Calculations on the Mo-Au-Al compound MoAuAl (I4mm) with PET-OMAD-S (machine-learned potential) (remark: without LO-TO splitting) yield an ω_max(Γ) of 330 cm-1.

Calculations on the La-V-Co-Ir compound LaV₂CoIr (Cmcm) (same cell size and shape as LaTi₂CoIr) with BLYP yield a density of electronic states g(E) within roughly 0.2 eV on either side of the Fermi level of 0.854 states/eV per atom.

With DFT-PBEsol, we obtain for PbSn4Te5 (R-3m) a bulk modulus K of 46 GPa.

Calculations on CdSbP (C2) (ε_[100] = +1.5%, uniaxial) with DFT-PBEsol (remark: without LO-TO splitting) yield an ω_max(Γ) of 416 cm-1.

With rVV10, we obtain for ordered In₀.₅Ga₀.₅At₃ (C2) a frequency of the lowest Γ-point optical mode (negative values denote imaginary frequencies) of 23.83 cm-1.

With SG4, we obtain for BaScAgTeSe₂ (Cmc2₁) a formation enthalpy of -1.33 eV per atom.

With DFT-r2SCAN, we obtain for Rb3CdH5 (I4/mcm) (+2.4% biaxial strain in the (001) plane) an E_strained − E_unstrained of 1.763 meV per atom and a mean in-plane stress σ∥ (positive = tensile) of 0.531 GPa.

With DFT-r2SCAN, we obtain for KSrCO3F (P-6m2) (-1% biaxial strain in the (0001) plane) an E_strained − E_unstrained of 1.698 meV per atom and a mean in-plane stress σ∥ (positive = tensile) of -1.365 GPa.

With DFT-r2SCAN, we obtain for the Li-Hf-Ir-Sn compound LiHfIrSn (F4̄3m) a low-frequency dielectric constant of 25.4.

Calculations on the Li-Ti-Zn-Ga compound LiTiZnGa (Pmmm) with DFT-PBEsol yield a density of electronic states g(E) within roughly 0.2 eV on either side of the Fermi level of 0.507 states/eV per atom, a Fermi velocity averaged over the Fermi surface of 4.074 10⁵ m/s, a G_VRH of 48.22 GPa, a VRH-averaged elastic modulus E of 121.9 GPa, a free-carrier plasma energy averaged over all directions of 4.342 eV and a ρ × λ (directional average) of 12.79 10⁻¹⁶ Ω m².

Experimentally, unstrained InS (orthorhombic, Pnnm) has a band gap of 2.07 eV (4.2 K). Calculations on InS (indium sulfide) (R3m) ((0001) in-plane biaxial strain of -3.6%) with HSE06+D3(BJ) yield a computed band gap of 2.39 eV.

Calculations on the Ta-Nb-Mo-Rh compound Ta₂NbMo₂Rh (I4/mmm) with DFT-r2SCAN yield a cell volume per atom of 16.4 Å^3/atom.

Calculations on Ca₂CuO₃ (calcium copper oxide) (Immm) (ε_[100] = -2%, uniaxial) with DFT-PBEsol yield a frequency of the lowest Γ-point optical mode (negative values denote imaginary frequencies) of 161.5 cm-1.

With MACE-MPA-0 (machine-learned potential), we obtain for NaBiHf2O6 (Imm2) a cell volume per atom of 13.5 Å^3/atom.

With DFT-r2SCAN, we obtain for CsRb3H4Se4 (P1) (-3% uniaxial strain along [100], other dimensions held) an E_strained − E_unstrained of 2.934 meV per atom and a uniaxial stress σ (positive in tension) of -1.087 GPa.

With DFT (LDA), we obtain for Ga₃AlN₃Sb (Amm2) a density of electronic states g(E) within roughly 0.2 eV on either side of the Fermi level of 0.157 states/eV per atom.

With MEAM (force field), we obtain for B2 CoAl (applied [110]–[001] shear of +2.4%) a frequency of the lowest Γ-point optical mode (negative values denote imaginary frequencies) of 280.5 cm-1.

Calculations on ordered AlW₀.₅Mo₀.₅ (Fm3̄m) with SCAN yield a density of electronic states g(E) within roughly 0.2 eV on either side of the Fermi level of 1.180 states/eV per atom and a Fermi velocity averaged over the Fermi surface of 4.610 10⁵ m/s.

Experiment gives MnGa2Se4 (I-4) a highest zone-centre phonon of 255.3 cm⁻¹ (single crystal, 295 K, polarised Raman). With PET-OMat-S (machine-learned potential), we obtain for MnGa₂Se₄ (manganese gallium selenide) (I4̄) (remark: without LO-TO splitting) an ω_max(Γ) of 231 cm-1.

Experimentally, AgCNS (C2/c) has a band gap of 3.4 eV (powder, nanostructure, diffuse reflectance). With DFT-HSE06, we obtain for monoclinic AgCNS a computed band gap of 3.54 eV.

With HISS, we obtain for the Ti-Nb-V-Bi compound TiNbVBi (I4/mmm) a computed band gap of 0.00 eV.

With DFT-r2SCAN, we obtain for ordered In₀.₄Al₀.₆N (R3̄m) a unit-cell parameter a of 3.031 Å, a lattice parameter c of 37.67 Å, a volumetric mass density of 6.327 g cm⁻³, a ⟨dNN⟩ of 2.114 Å, a shortest N–neighbor distance in the first coordination shell of 2.069 Å and a maximum first-shell N–neighbour separation r_max of 2.277 Å.

Calculations on the Ca-Ag compound Ca₂Ag₃ (Immm) with BEEF-vdW yield a density of electronic states g(E) within roughly 0.2 eV on either side of the Fermi level of 0.474 states/eV per atom.

Calculations on Al₂CS (P4̄m2) with GW (G0W0 from r2SCAN) yield a computed band gap of 1.44 eV.

With DFT-HSE06, we obtain for the Y-Zn-Ga compound Y₂ZnGa (Amm2) a computed band gap of 0.00 eV.

Calculations on Ca₂RhN₂ (calcium rhodium nitride) (I4/mmm) with DFT (LDA) yield a density of electronic states g(E) within roughly 0.2 eV on either side of the Fermi level of 0.672 states/eV per atom.

With DFT-PBEsol, we obtain for CaAgAl4Ge2 (R-3m) an elastic modulus C33 of 109.4 GPa, an elastic modulus C44 of 40.46 GPa, a νH of 0.251, an isotropic aggregate VP of 5.461 km/s, a polycrystalline transverse sound velocity of 3.148 km/s and a θD^el of 382.8 K.

With DFT-r2SCAN, we obtain for the Sr-Rh compound Sr₂Rh (Fm3̄m) a bulk modulus K of 34 GPa.

With DFT (LDA), we obtain for CdYAsSe (R3m) a computed direct band gap of 1.540 eV.

In the lab, FePd3 (Cu3Au type, Pm-3m) at ambient pressure shows a saturation moment per atom of 1 μB (approximate value). With DFT-PBEsol, we obtain for L12 FePd3 (Pm-3m) (at 5 GPa) a net magnetic moment μ of 1.08 μB per atom.

Calculations on the Cr-Mo-Pt compound CrMoPt₈ (P4/m) with AM05 yield a net magnetic moment μ of 0.14 μB per atom.

With PET-OMat-S (machine-learned potential), we obtain for the Ta-Zn-Bi compound TaZnBi (I4/mmm) a bulk modulus K of 75 GPa.